Computed values

Within vdW-DF3-opt2, GeIn2S2Te2 in R3m is found to have an average volume per atom of 25.6 Å³/atom.

orthorhombic Mo3TiC4 in Cmmm, no. 65 was studied in DFT-HSE06, where its average DOS within approximately ±0.2 eV of the Fermi level equals 0.407 states/eV per atom.

Na2InGaTe4 in I-42m was studied in r²SCAN+D3(BJ)-ATM+SOC, where its average volume per atom equals 35.6 Å³/atom.

Within DFT-HSE06, monoclinic Ni4AgSb in C2/m, no. 12 is found to have a lowest Γ-point phonon frequency excluding acoustic modes (imaginary reported as negative) of 29.04 cm-1.

Rb4TeSe in P4/mmm was studied in DFT (LDA), where its ε(0) equals 5.8.

tetragonal LiRh2NiC in P4/mmm, no. 123 was studied in WC, where its average DOS within approximately ±0.2 eV of the Fermi level equals 0.841 states/eV per atom.

tetragonal BaCu2AsP in I4mm, no. 107 was studied in DFT-r2SCAN, where its average DOS within approximately ±0.2 eV of the Fermi level equals 0.496 states/eV per atom, its intraband plasma frequency ωp (isotropic average) equals 4.461 eV, its intraband plasma energy for polarisation parallel to the basal plane equals 4.822 eV, its c-axis Drude plasma frequency equals 3.632 eV, its product of resistivity and electron mean free path, averaged over directions equals 14.02 10⁻¹⁶ Ω m² and its basal-plane ρλ equals 12.00 10⁻¹⁶ Ω m².

monoclinic LiHg2TlSe3S in Cm, no. 8 was studied in DFT-PBEsol, where its E_f equals -0.41 eV/atom.

monoclinic Mg2HfZrN4 in P2/m, no. 10 was studied in DFT-r2SCAN, where its orientationally averaged effective hole mass (harmonic average) equals 0.485 m0.

orthorhombic SrLuCuSe2S in Cmc2_1, no. 36 was studied in DFT-PBEsol, where its E_f equals -1.59 eV/atom.

tetragonal BaSrTa2O6 in P4/mmm, no. 123 (+3.6% shear strain between [001] and [110]) was studied in vdW-DF2, where its average DOS within approximately ±0.2 eV of the Fermi level equals 0.282 states/eV per atom, its total energy per atom referenced to zero strain equals 3.504 meV atom⁻¹ and its shear stress component equals 2.208 GPa.

Within r²SCAN+SOC, orthorhombic PdPt5Ag2 in Immm, no. 71 (+1.6% uniaxial strain along [001], other dimensions held) is found to have an average DOS within approximately ±0.2 eV of the Fermi level of 0.870 states/eV per atom.

Within DFT-r2SCAN, BaMgCu2P2 in P-3m1 (+0.5% biaxial strain in the (11-20) plane) is found to have a lowest Γ-point phonon frequency excluding acoustic modes (imaginary reported as negative) of 83.82 cm-1.

cubic Mg6Tl2N in Fm-3m, no. 225 was studied in MS0, where its average volume per atom equals 19.2 Å³/atom.

triclinic Sr2Al2Si2P5N in P1, no. 1 was studied in DFT-PBEsol, where its average volume per atom equals 20.5 Å³/atom.

orthorhombic FeRuGa6 in Pmn2_1, no. 31 was studied in B3LYP, where its bulk elastic modulus equals 102 GPa.

Within DFT-r2SCAN, orthorhombic Ga2Se3 in Imm2 (remark: without LO-TO splitting) is found to have a highest phonon wavenumber at q = 0 (without LO–TO splitting) of 281 cm-1.

Within PET-MAD-S 1.6 (machine-learned potential), monoclinic WAlO4 in C2/m, no. 12 is found to have an average volume per atom of 9.9 Å³/atom. In the lab, it shows a volume of 9.78 Å³/atom (diffraction).

Within LC-ωPBE+SOC, rhombohedral Ag2CaPbBr6 in R3, no. 146 (remark: doubtful: the step to a band edge, which was taken from another method's bands, may not hold here) is found to have a calculated Eg (direct) of 8.077 eV.

rhombohedral MgZnS2 in R3m, no. 160 was studied in DFT-r2SCAN, where its average volume per atom equals 21.0 Å³/atom.

orthorhombic MgNiTh2N4 in Pmm2, no. 25 was studied in HSE12s (remark: doubtful), where its calculated band gap equals 1.71 eV.

Zr2Pt2AlSb in I-42d (on the lattice of Zr2Ni2AlSb) was studied in DFT-r2SCAN (remark: without LO-TO splitting), where its highest phonon wavenumber at q = 0 (without LO–TO splitting) equals 368 cm-1.

anti-K2NiF4-type K4OBr2 was studied in DFT-r2SCAN, where its lowest Γ-point phonon frequency excluding acoustic modes (imaginary reported as negative) equals 49.85 cm-1.

Within DFT-HSE06, triclinic Li2Ca2BrCl5 in P1, no. 1 (remark: without LO-TO splitting) is found to have a highest phonon wavenumber at q = 0 (without LO–TO splitting) of 287 cm-1.